DFT results

Q: What does r2SCAN+rVV10 give for Ag2HgGeTe2Se2 (space group C2)?
A: The bulk elastic modulus is 33 GPa.

Task: estimate the DFT (r2SCAN) result for Bi2SrO6 (space group P-31m, trigonal).
Answer: net magnetic moment μ 0.00 μB/atom

Task: estimate the DFT (r2SCAN) result for calcium pyroarsenate (space group P-1, triclinic).
Answer: V/N 13.5 A^3/atom

Task: estimate the r2SCAN+rVV10 result for CrNaSe2 (space group R-3m, rhombohedral).
Answer: V/N 20.4 A^3/atom
As measured, it has a volume of 20.50 Å³/atom (300 K, diffraction).

Task: estimate the DFT (r2SCAN) result for the C_i defect in HfSi2O6 (space group C2/c, monoclinic) (remark: with the framework broken).
Answer: binding energy for single-C insertion -4.62 eV

Task: estimate the r2SCAN+rVV10 result for CuPt-ordered In0.5Ga0.5P.
Answer: heat of formation -0.39 eV atom⁻¹

Q: What does DFT (r2SCAN) give for Au2ReSc8 (space group C2/m, monoclinic)?
A: The ρ is 6.67 g/cm^3, the decomposition energy (negative if stable) is 7 meV atom⁻¹, the E_coh is 4.65 eV atom⁻¹ and the DOS at the Fermi level is 0.86 per eV per atom.

Task: estimate the DFT (r2SCAN) result for BiSb2Te3 (space group P-3m1, trigonal).
Answer: ρ 6.68 g/cm^3, decomposition energy (negative if stable) 9 meV atom⁻¹, E_coh 2.52 eV atom⁻¹ and DOS at the Fermi level 0.02 per eV per atom

Task: estimate the r2SCAN+rVV10 result for ZrGa5La3O14 (space group P321, trigonal).
Answer: modulus of rigidity (G) 49 GPa and Young's modulus E 131 GPa

Q: What does DFT (r2SCAN) give for Ta5N6 (space group P63/mcm, hexagonal)?
A: The modulus of rigidity (G) is 181 GPa and the Young's modulus E is 453 GPa.

Task: estimate the hybrid DFT (HSE06) result for Hf4Sr3BaO12 (space group P4/mmm, tetragonal).
Answer: net magnetic moment μ 0.00 μB/atom

Task: estimate the DFT (r2SCAN) result for ScAl3N4 (space group Cm).
Answer: ρ 3.33 g/cm^3, decomposition energy (negative if stable) 157 meV atom⁻¹ and E_coh 5.86 eV atom⁻¹

Task: estimate the r2SCAN+rVV10 result for tin(IV) selenide (space group P21/c, monoclinic).
Answer: bulk elastic modulus 11 GPa

Task: estimate the r2SCAN0 result for WPr7Cs24O24 (space group Cm, monoclinic).
Answer: heat of formation -1.88 eV atom⁻¹

Task: estimate the DFT (r2SCAN) result for the GaCu3Dy4 (01-15) surface (space group R-3m, rhombohedral).
Answer: workfunction 3.22 eV

Task: estimate the r2SCAN+U result for NiSb2O4 (space group P42/mbc, tetragonal).
Answer: largest site-resolved magnetic moment 1.70 μ_B, saturation magnetization 0.00 T and magnetic energy difference ΔE = E_other − E_FM (lowest-energy other order) -6.2 meV per magnetic atom

Q: What does the study of a defect (r2SCAN+rVV10, along one configuration coordinate) give for P on Te's site in CdZn4Te5 (space group P3m1)?
A: The full width at half maximum of the defect emission at room temperature is 0.19 eV and the Huang–Rhys parameter S of the defect center is 5.1.

Task: estimate the r2SCAN+rVV10 result for Bi2MnY6 (space group P-62m, hexagonal).
Answer: heat of formation -0.59 eV atom⁻¹

Task: estimate the hybrid DFT (HSE06) result for AlGaCu2S4 (space group I-4, tetragonal).
Answer: computed minimum direct band gap 2.61 eV

Task: estimate the r2SCAN+rVV10 result for the Al2InAs3 (101) surface (space group Cc, monoclinic).
Answer: surface energy γ 0.88 J/m2

Task: estimate the hybrid DFT (HSE06) result for LiBaYTe3 (space group Cmcm).
Answer: computed minimum direct band gap 1.78 eV and computed E_g (with SOC) 1.28 eV

Task: estimate the the study of doping limits (r2SCAN+rVV10, against HSE06's band edges) result for In3AgAs2Se2 (space group P-4m2, tetragonal).
Answer: n-type doping limit below the CBM -0.46 eV and p-type Fermi level limit above E_v 0.37 eV

Task: estimate the DFT (r2SCAN) result for the (100) surface of Fe4Ni5 (space group I4/mmm).
Answer: surface energy γ 2.47 J/m2

Task: estimate the DFT (r2SCAN) result for FeCo2Pb3 (space group Pmma).
Answer: largest site-resolved magnetic moment 2.92 μ_B, saturation magnetization 0.60 T, abs(P(E_F)) 19 % and magnetic energy difference ΔE = E_other − E_FM (lowest-energy other order) 36 meV per magnetic atom

Task: estimate the r2SCAN+rVV10 result for Ge3AsTe4 (space group Imm2, orthorhombic).
Answer: ρ 6.40 g/cm^3, decomposition energy (negative if stable) 84 meV atom⁻¹, E_coh 3.13 eV atom⁻¹ and DOS at the Fermi level 0.32 per eV per atom

Q: What does hybrid DFT (HSE06) give for W2UNa2O10 (space group P-1, triclinic)?
A: The computed electronic band gap is 4.11 eV.

Q: What does DFT (r2SCAN) give for TiGeO3 (space group R-3, rhombohedral)?
A: The ρ is 3.82 g/cm^3, the decomposition energy (negative if stable) is 93 meV atom⁻¹ and the E_coh is 5.85 eV atom⁻¹.

Task: estimate the hybrid DFT (HSE06) result for CsCl2F (space group P4/mmm).
Answer: computed electronic band gap 4.12 eV

Q: What does derived from HSE06, and from the study of doping limits (r2SCAN+rVV10, against HSE06's band edges) give for TaCu2RbTe4 (space group Ama2, orthorhombic)?
A: The width of the Fermi-level window between the doping limits is 1.74 eV.

Task: estimate the DFT (r2SCAN) result for Zn15Sr2Li2 (space group R-3m, rhombohedral).
Answer: net magnetic moment μ 0.00 μB/atom

Task: estimate the DFT (r2SCAN) result for CrMoZr (space group Imma, orthorhombic).
Answer: bulk elastic modulus 148 GPa

Q: What does DFT-PBEsol give for SnV4O12 (space group C2/c)?
A: The bulk elastic modulus is 60 GPa.